Calculated properties

| Formula | Space group | System | Functional | Remark | Result | experiment |
|---|---|---|---|---|---|---|
| CaCu2NSi2 | I4/mmm, no. 139 | - | r2SCAN | - | density of states N(E) averaged over approximately E_F ± 0.2 eV 0.257 states/eV per atom | - |
| L12 NbRu3 | Pm-3m | -1% uniaxial strain along [001] | SCAN | - | density of states N(E) averaged over approximately E_F ± 0.2 eV 1.000 states/eV per atom; mean magnitude of the group velocity on the Fermi surface 5.218 10⁵ m/s; E_strained − E_unstrained 0.779 meV atom⁻¹; stress along the uniaxial loading direction (positive for tension) -2.531 GPa | - |
| BiSe3Sn | R-3, no. 148 | - | rVV10 | - | E_form -0.31 eV atom⁻¹ | - |
| Li2AgIrCl6 | P-3m1 | - | PBEsol | - | electron effective mass m* 1.18 m₀ | - |
| Al3InO10Si2 | Pnn2, no. 34 | keeping the Al3GaSi2O10 lattice | HSE06 | - | computed smallest direct gap 6.154 eV | - |
| PtAl3 | P-3m1 | - | HSE06 | - | density of states N(E) averaged over approximately E_F ± 0.2 eV 0.311 states/eV per atom; mean magnitude of the group velocity on the Fermi surface 7.223 10⁵ m/s | - |
| Ag3FrS2 | P-3m1, no. 164 | - | HSE06 | - | computed smallest direct gap 3.243 eV | - |
| MnO6Pd3 | Cmmm, no. 65 | - | HSE06 | - | E_form -0.74 eV atom⁻¹ | - |
| LaRuBN | P4/nmm | - | PBEsol | - | softest optical mode frequency at q = 0 (negative if unstable) 108.9 cm⁻¹; phonon resistivity ρ_ph parallel to c at T = 300 K 115.3 micro-ohm cm; electronic mean free path at T = 300 K 4.916 nm | - |
| Cs4Sb2Zn | R-3m, no. 166 | - | PBEsol+SOC | - | E_form -0.45 eV atom⁻¹ | - |
| AuCs5I4 | I4/mmm, no. 139 | - | r2SCAN+D3(BJ)-ATM | - | volume 55.8 Å³/atom | - |
| Hf3N4V | Pmm2, no. 25 | - | HSE06 | doubtful: it includes the strain energy of another functional's geometry | E_form -1.50 eV atom⁻¹ | - |
| InGa2NAs2 | Imm2 | - | PBEsol | - | E_form -0.09 eV atom⁻¹ | - |
| Si3C | Pmn21 | -1.5% biaxial strain in the (100) plane, other dimensions held | MS-B86bl | - | density of states N(E) averaged over approximately E_F ± 0.2 eV 0.057 states/eV per atom; E_strained − E_unstrained 8.079 meV atom⁻¹; average in-plane normal stress (+ tensile, − compressive) -5.870 GPa | - |
| O4ScV | P2/c, no. 13 | - | r2SCANh | - | computed smallest direct gap 3.258 eV | O4ScV (I41/amd): optical gap 3.49 eV (77 K, lowest band of the luminescence excitation spectrum) |
| PbCdSn2Se4 | Pmmm | +1.12% shear strain between [100] and [010] | PBEsol | without LO-TO splitting | top zone-centre optical mode 145 cm⁻¹ | - |